Simulation summary

1. ordered In$_{0.75}$Ga$_{0.25}$Se in P3m1: HSE06@PBE calculated electronic band gap 0.87 eV
2. ordered In$_{0.5}$Ga$_{0.5}$P in P3m1, +4.5% biaxial strain in the (0001) plane, other dimensions held: DFT (PBE) (remark: without LO-TO splitting) highest Γ-point phonon frequency 327 cm^-1; vs experiment: unstrained In0.5Ga0.5P (alloy, F-43m): highest zone-centre phonon = 372 cm⁻¹ (infrared transmission)
3. ordered Sc$_{0.5}$In$_{0.5}$N in P2/m: DFT (PBEsol) V/N 11.9 Å3/atom
4. Pt$_2$Si$_3$ in P6$_3$/mmc, +2.4% biaxial strain in the (0001) plane, other dimensions held: DFT (PBEsol) N(E) within ~0.2 eV of E$_F$ 0.330 states/eV per atom
5. WC-type niobium(III) nitride: DFT (PBE) formation energy per atom -1.14 eV per atom; vs experiment: NbN (phase not stated): formation enthalpy = -236.4 kJ/mol (298.15 K)
6. PbRe$_2$O$_6$ in R$\bar{3}$m, -2.4% uniaxial strain along [0001]: DFT (PBE) unit-cell parameter a 10.60 Å, c 11.04 Å, mass density 9.396 g/cm^3, ⟨d$_{NN}$⟩ 1.994 Å, d$_{min}$(Re–first shell) 1.879 Å, longest Re–X distance (X = first-shell neighbor) 2.071 Å; vs experiment: unstrained PbRe2O6 (rhombohedral phase I, R-3m): a = 10.37, c = 11.118 Å (300 K, hexagonal setting, powder XRD)
7. B2 AuMg in Pm$\bar{3}$m: DFT (PBEsol) mass density 10.64 g/cm^3, ⟨d$_{NN}$⟩ 2.820 Å, unit-cell parameter a 3.256 Å, ⟨d⟩ from the Mg site to its 8 NNs 2.820 Å; vs experiment: a = 3.266 Å (CsCl type (B2))
8. CuPt-ordered GaP$_{0.5}$As$_{0.5}$ in R3m: MACE-MPA-0 (machine-learned potential) V/N 22.2 Å3/atom